{"formula": "MgNiFe4O8", "sg": "R3m", "xc": "LDA+U", "magnetization M [μ_B/atom]": 1.57, "experiment": "MgNiFe4O8 (alloy, Fd-3m): saturation moment per atom = 0.2132 μB (nanostructure, 5 K, SQUID saturation magnetization)"}
{"formula": "MnO3Zr", "sg": "R-3", "case": "in the MnTiO3 lattice", "xc": "GGA-PBEsol", "magnetization M [μ_B/atom]": 0.00}